Simulation summary

Formula & Space group & Case & expt. & Functional & Remark & net spin moment [Bohr magnetons per atom] \\
\hline
Sr2FeIr4Ge3 & P-4m2 & +0.75% uniaxial strain along [110] & - & r2SCAN meta-GGA & - & 0.37 \\
MgMn2C & R3m & - & - & rev-vdW-DF2 & - & 1.00 \\
Rb2VF4 & I4/mmm & spins parallel & - & r2SCAN meta-GGA & - & 0.43 \\
MnO & R-3m & -3.6% biaxial strain in the (0001) plane & - & DFT (PBEsol) & - & 0.00 \\
Pr2SeH4 & R-3m & - & - & MGGAC & - & 0.57 \\
MoRuIrO6 & P3m1 & - & - & DFT (PBEsol) & - & 0.21 \\
HfVSe3Te & Pm & - & - & rVV10 & - & 0.21 \\
Mn2V3AlS8 & R-3m & - & - & DFT-LDA & - & 0.28 \\
CoPd2Zn & P4mm & +1.5% biaxial strain in the (001) plane & - & DFT-LDA & - & 0.42 \\
Mn2CoIn & F-43m & +3.6% biaxial strain in the (001) plane & unstrained Mn2CoIn (F-43m): saturation moment per atom 0.475 μB (polycrystal, 5 K, SQUID) & GAM & - & 0.18 \\
Cu2FeAlO4 & P-3m1 & +3% biaxial strain in the (10-10) plane & - & DFT (PBEsol) & - & 0.12 \\
α-oxygen (O) & - & - & - & BEEF-vdW & doubtful: it relaxed to a cell whose proportions differ from the given one's by over 8% & 1.00 \\
Co5Al & P4/mmm & - & - & LDA (VWN) & - & 1.19 \\
UNiAs2 & P4/nmm & - & - & DFT (PBEsol) & not the ground state & 0.32 \\
MnNiZn6 & I4/mmm & at 6 GPa & - & MGGAC & - & 0.00 \\
Pt3Ni2 & P-1 & spins alternating (100) planes & - & vdW-DF2 & - & 0.00 \\
Nb2MnRu3 & P4/mmm & - & - & WC & not the ground state & 0.71 \\
YCr2AlO6 & R3 & - & - & PBEsol+U & - & 0.60 \\
FeCuSbAsS6 & R3 & - & - & DFT (PBEsol) & - & 0.04 \\
MnPtCu2 & P4/mmm & at 2.5 GPa & - & LDA+SOC & - & 1.11 \\
zircon-type GdVO4 & - & +1.5% uniaxial strain along [110] & - & v2-sregTM & - & 1.17 \\
VPd3 & P63/mmc & +1.5% biaxial strain in the (0001) plane, other dimensions held & - & r2SCAN meta-GGA & - & 0.39 \\
CsOsF6 & R-3m & -0.5% uniaxial strain along [1-100] & - & DFT (PBEsol) & - & 0.38 \\
TiNbCo4 & F-43m & - & - & r2SCAN meta-GGA & - & 0.88 \\
Np2Pt2In & P4/mbm & - & - & LDA (VWN) & not the ground state & 1.44 \\
USbTe & P4/nmm & - & saturation moment per atom 0.6433 μB (2 K, vibrating-sample magnetometry) & DFT (PBEsol) & - & 0.86 \\
Mn4FeNi3 & Pmmm & +1% uniaxial strain along [010] & - & DFT (PBEsol) & - & 2.06 \\
CrCoPt6 & P4mm & +2% biaxial strain in the (001) plane, other dimensions held & - & r2SCAN+rVV10 & - & 0.00 \\
BiCrCl6 & C2 & on the lattice of BiCrBr6 & - & DFT-LDA & - & 0.38 \\
MnCr2SiSe6 & R3 & +2% biaxial strain in the (0001) plane, other dimensions held & - & HSE06 hybrid DFT & - & 1.10 \\
Fe2PtGa3 & P4/mmm & - & - & DFT-LDA & - & 0.00 \\
Fe7Al2 & P-3m1 & at 10 GPa & - & PBEsol+SOC & - & 1.41 \\